Computed values

When Ba3HfTi2O9 (Pmm2) (-0.8% biaxial strain in the (001) plane) is calculated with LAK, the electron effective mass m* is 0.95 mₑ.

We ran PET-OMat-S (machine-learned potential) on ZrGeSi (C2/c, monoclinic) (ε_[001] = -1.2%, uniaxial) and found that its average volume per atom is 17.5 Å3/atom.

When the strontium yttrium vanadium oxide SrYV3O7 (Cmm2, orthorhombic) is calculated with PBE+U, the E_form is -2.80 eV per atom.

When intermetallic LiPdAl2 (Fm-3m, cubic) (P = 5 GPa) is calculated with PET-MAD-S 1.6 (machine-learned potential), the modulus of rigidity (Hill average) is 66.31 GPa, the polycrystalline Young's modulus (Hill) is 167.8 GPa, the elastic stiffness coefficient c11 is 153.3 GPa, the elastic stiffness coefficient c12 is 102.2 GPa, the elastic stiffness coefficient c44 is 122.8 GPa and the ν_VRH is 0.265.

We ran PET-OMAD-S (machine-learned potential) on Bi4Se3 (R-3m) and found that its E_form is -0.27 eV per atom.

When rock salt LaP (Fm-3m, cubic) (under biaxial strain of +3% in the (001) plane, other dimensions fixed) is calculated with r²SCAN, the theoretical bandgap energy is 0.00 eV.

When the magnesium cobalt nickel carbide Mg2Co3Ni3C2 (Pmmm, orthorhombic) is calculated with PET-OMat-S (machine-learned potential), the lowest ω_opt(Γ) (< 0 if imaginary) is 90.74 1/cm.

When the hafnium titanium tin sulfide HfTiSn2S8 (C2/m, monoclinic) is calculated with HSEsol, the theoretical minimum direct band gap is 0.868 eV.

We ran HSE on cubic perovskite CsCdF3 and found that its theoretical minimum direct band gap is 6.518 eV.

When the lithium gallium aluminum germanide Li2GaAlGe2 (R3m, rhombohedral) (shear strain of +1.8% between the [11-20] and [0001] directions) is calculated with GGA-PBE, the E_strain is 0.786 meV/atom and the σ_shear is 0.749 GPa.

When WCoGe (P-62m) is calculated with GGA-PBEsol (remark: doubtful), the density of states N(E) averaged over approximately EF ± 0.2 eV is 1.169 states/eV per atom.

We ran GGA-PBEsol on gamma-Ge3N4 and found that its a is 8.248 Å, its crystal density is 6.484 g cm⁻³ and its mean nearest-neighbor separation is 1.930 Å. Measurements on it find a = 8.213 Å (powder, X-ray diffraction) and a density of 6.57 g/cm³ (γ, spinel).

When the hafnium titanium oxide HfTiO4 (I-4m2, tetragonal) (under biaxial strain of +2.4% in the (001) plane, other dimensions fixed) is calculated with MACE-MPA-0 (machine-learned potential) (remark: without LO-TO splitting), the highest optical phonon frequency at Γ is 544 1/cm.

When the platinum silicide Pt2Si (I4/mmm, tetragonal) (P = 2.5 GPa) is calculated with GGA-PBE, the density of states N(E) averaged over approximately EF ± 0.2 eV is 0.252 states/eV per atom, the Fermi velocity averaged over the Fermi surface is 10.41 10⁵ m/s, the intraband plasma frequency ωp (isotropic average) is 7.150 eV, the in-plane Drude plasma frequency is 5.978 eV, the c-axis Drude plasma frequency is 9.050 eV and the ρ0λ averaged over transport directions is 11.01 10⁻¹⁶ Ω m².

When Cd5SeTe4 (R3m, rhombohedral) (-2.4% (0001) biaxial strain) is calculated with bond-order (force field), the E_strain is 8.617 meV/atom and the average in-plane stress (tensile positive) is -1.727 GPa.

We ran r²SCAN on B6P5N (Cm, monoclinic) and found that its average volume per atom is 10.6 Å3/atom.

When Ir3AgCu4Al8 (Cm) (+1% biaxial strain in the (100) plane, other dimensions held) is calculated with GGA-PBE, the theoretical bandgap energy is 0.00 eV.

When SnGeN2 (Ima2, orthorhombic) (+0.5% (001) biaxial strain) is calculated with PET-OMAD-S+D3(BJ) (machine-learned potential), the E_strain is 0.523 meV/atom and the average in-plane stress (tensile positive) is 1.225 GPa.

We ran GGA-PBEsol on TiNbSi2 (Immm) (-2.4% uniaxial strain along [010]) and found that its theoretical bandgap energy is 0.00 eV.

When the manganese cobalt arsenide MnCoAs4 (P2/m, monoclinic) is calculated with LDA, the magnetization M is 0.12 μB/atom.

When PbGe2C (P-6m2, hexagonal) is calculated with GGA-PBE (remark: doubtful: differences from other cells or methods may come from unequal k-meshes, smearings or other settings; without LO-TO splitting), the highest optical phonon frequency at Γ is 579 1/cm.

When Zn2SSe (P3m1, trigonal) is calculated with HSE06@PBE, the theoretical bandgap energy is 2.54 eV.

We ran GGA-PBEsol on the lutetium scandium nitride LuSc2N3 (P-3m1, trigonal) and found that its E_form is -2.07 eV per atom.

When face-centered cubic Pd is calculated with WC, the density of states N(E) averaged over approximately EF ± 0.2 eV is 2.160 states/eV per atom, the Fermi velocity averaged over the Fermi surface is 2.917 10⁵ m/s, the modulus of rigidity (Hill average) is 55.10 GPa, the polycrystalline Young's modulus (Hill) is 151.6 GPa, the elastic stiffness coefficient c11 is 243.6 GPa and the elastic stiffness coefficient c12 is 183.8 GPa. Experiment gives Pd (Fm-3m) a shear modulus of 43 GPa (polycrystal, coarse-grained, fully dense), a Young's modulus of 117 GPa (cold worked), a C11 of 221 GPa (fcc, single crystal) and a C12 of 175.2 GPa (280 K).

We ran r²SCAN on the scandium tantalum oxide ScTaO4 (I-4m2, tetragonal) and found that its directionally averaged hole effective mass (harmonic mean) is 1.868 mₑ.

When Ge5Si3 (Cm) (+2% biaxial strain in the (001) plane) is calculated with r²SCAN, the E_strain is 9.065 meV/atom and the average in-plane stress (tensile positive) is 3.358 GPa.

When Pb2SSe (P-3m1, trigonal) is calculated with LDA, the electron effective mass m* is 0.23 mₑ.

When InGa2P2As (I-4m2, tetragonal) is calculated with PET-OMat-S (machine-learned potential) (remark: without LO-TO splitting), the highest optical phonon frequency at Γ is 335 1/cm.

We ran LAK on α-BiB3O6 (C2) and found that its E_form is -2.35 eV per atom.

When GeSi2O6 (C2) (+1.6% uniaxial strain along [001]) is calculated with LDA, the average volume per atom is 12.2 Å3/atom.

When the tungsten molybdenum carbide W3Mo2C5 (Cm, monoclinic) (+0.75% (100) biaxial strain) is calculated with GGA-PBEsol, the a is 7.527 Å, the b lattice parameter is 2.921 Å, the c is 9.914 Å, the crystal density is 12.86 g cm⁻³, the mean nearest-neighbor separation is 2.182 Å and the shortest Mo nearest-neighbour distance is 2.184 Å.

When α-MoSi2 (ε_[001] = -1.2%, uniaxial) is calculated with GGA-PBE, the a is 3.224 Å, the c is 7.780 Å, the crystal density is 6.247 g cm⁻³, the mean nearest-neighbor separation is 2.581 Å, the shortest Mo nearest-neighbour distance is 2.605 Å and the longest Mo bond length in the first coordination shell is 2.617 Å. Experiment gives unstrained MoSi2 (C11_b, I4/mmm) a density of 6.31 g/cm³. Experiment gives unstrained MoSi2 (I4/mmm) a = 3.202 Å.